{"compound": "tetragonal Ge2Hf3(100) slab", "space_group": "P4/mbm, #127", "system": "10.7 Å film", "method": "PBE", "density of states N(E) averaged over approximately EF ± 0.2 eV [states/eV per atom]": 0.794}
{"compound": "tetragonal IrLaSi3(100) slab", "space_group": "I4mm, #107", "system": "8.5 Å film", "method": "r2SCAN+rVV10", "density of states N(E) averaged over approximately EF ± 0.2 eV [states/eV per atom]": 0.454}
{"compound": "NaCl-type BiSc(001) slab", "system": "5.9 Å film", "method": "PBEsol", "remark": "doubtful", "density of states N(E) averaged over approximately EF ± 0.2 eV [states/eV per atom]": 0.222}
{"compound": "tetragonal Pb4Pt", "space_group": "P4/nbm, #125", "method": "PBE", "density of states N(E) averaged over approximately EF ± 0.2 eV [states/eV per atom]": 0.477}
{"compound": "tetragonal BiLi(110) slab", "space_group": "P4/mmm, #123", "system": "7.1 Å film", "method": "optB86b-vdW", "density of states N(E) averaged over approximately EF ± 0.2 eV [states/eV per atom]": 0.522}
{"compound": "cubic FePbRu2(110) slab", "space_group": "Fm-3m, #225", "system": "4.4 Å film", "method": "PBE", "density of states N(E) averaged over approximately EF ± 0.2 eV [states/eV per atom]": 1.459, "spin polarization P close to the Fermi level [%]": 17.33, "largest on-site spin moment [Bohr magnetons]": 2.775}
{"compound": "W4SeTe7", "space_group": "Pm", "system": "sheet, 2 layers", "method": "optB86b-vdW", "density of states N(E) averaged over approximately EF ± 0.2 eV [states/eV per atom]": 0.221}
{"compound": "orthorhombic MoN2W(100) slab", "space_group": "Imm2, #44", "system": "5.7 Å film", "method": "optB88-vdW", "remark": "doubtful", "density of states N(E) averaged over approximately EF ± 0.2 eV [states/eV per atom]": 0.388}
{"compound": "orthorhombic Al2N3Ru(010) slab", "space_group": "Pmmn, #59", "system": "8.3 Å film", "method": "PBE", "density of states N(E) averaged over approximately EF ± 0.2 eV [states/eV per atom]": 0.511}
{"compound": "tetragonal FeMnNiPt(110) slab", "space_group": "P4mm, #99", "system": "5.7 Å film", "method": "r2SCAN", "density of states N(E) averaged over approximately EF ± 0.2 eV [states/eV per atom]": 0.615, "spin polarization P close to the Fermi level [%]": -39.37, "largest on-site spin moment [Bohr magnetons]": 4.106}
{"compound": "FeB-type YNi", "space_group": "Pnma", "system": "(010) surface, 8.2 Å film", "method": "r2SCAN", "density of states N(E) averaged over approximately EF ± 0.2 eV [states/eV per atom]": 0.711}
{"compound": "hcp Co(10-10) slab", "space_group": "P63/mmc, #194", "system": "6.5 Å film", "method": "PBE", "density of states N(E) averaged over approximately EF ± 0.2 eV [states/eV per atom]": 0.994, "spin polarization P close to the Fermi level [%]": -71.44, "largest on-site spin moment [Bohr magnetons]": 1.844}
{"compound": "cubic In3Lu(111) slab", "space_group": "Pm-3m, #221", "system": "5.2 Å film", "method": "PBE", "remark": "doubtful", "density of states N(E) averaged over approximately EF ± 0.2 eV [states/eV per atom]": 0.767}
{"compound": "Ta2WCN2", "space_group": "Amm2", "system": "(010) surface, 17.5 Å film", "method": "r2SCAN", "density of states N(E) averaged over approximately EF ± 0.2 eV [states/eV per atom]": 0.244}
{"compound": "trigonal C3HfTi2(10-10) slab", "space_group": "P-3m1, #164", "system": "8.2 Å film", "method": "revPBE", "density of states N(E) averaged over approximately EF ± 0.2 eV [states/eV per atom]": 0.603}
{"compound": "B2 FeRh", "space_group": "Pm-3m, #221", "method": "PBEsol", "density of states N(E) averaged over approximately EF ± 0.2 eV [states/eV per atom]": 1.028, "⟨vF⟩ [10⁵ m/s]": 2.960, "spin polarization P close to the Fermi level [%]": -79.49, "largest on-site spin moment [Bohr magnetons]": 3.167, "experimental value": "ordered moment 3 μB (CsCl structure, for Fe, neutron scattering)"}